crystal & symmetry & theory & volume [Å³ per atom] & experiment \\
\hline
Mg₂Ni₄GeO₈ & I4/mmm, tetragonal & r2SCAN+U & 9.7 & - \\
LiAlB₄ & P6/mmm, hexagonal & DFT-r2SCAN & 8.6 & - \\
Mg₅Ni₂O₈ & Immm, orthorhombic & r2SCAN+U & 9.6 & - \\
Ba₃Np₂Hf₂O₁₃ & I4/mmm, tetragonal & DFT-r2SCAN & 14.7 & - \\
Na₂BaZnAs₂ & Pmc2₁, orthorhombic & DFT-r2SCAN & 26.2 & - \\
Ir₂Zn₃ & R-3m, rhombohedral & DFT-r2SCAN & 13.9 & - \\
ThNi₂Be₂ & I4/mmm, tetragonal & DFT-r2SCAN & 13.9 & - \\
Ni₅Cu₄Be₃ & P4/mmm, tetragonal & DFT-r2SCAN & 9.9 & - \\
KMg₂Zn₂As₃ & R-3m, rhombohedral & r2SCAN+rVV10 & 23.0 & - \\
Rb₃Mo₇S₁₄F₃ & P-1, triclinic & DFT-r2SCAN & 21.8 & - \\
Pd₅Cl₁₄ & P-1, triclinic & r2SCAN+rVV10 & 23.3 & - \\
Ni₅Al₃ & Cmmm, orthorhombic & DFT-r2SCAN & 11.3 & - \\
CuCdF₄ & R-3, rhombohedral & DFT-PBE & 16.0 & CuCdF4 (I4/mcm): volume = 12.21 Å³/atom (293 K, diffraction) \\
Pb2CoWO6 & C2/m & DFT-r2SCAN & 12.7 & - \\
K₂LiAs & Cmcm, orthorhombic & DFT-r2SCAN & 30.4 & - \\
Rb5Tl2In2I9 & P-3m1 & DFT-r2SCAN & 47.4 & - \\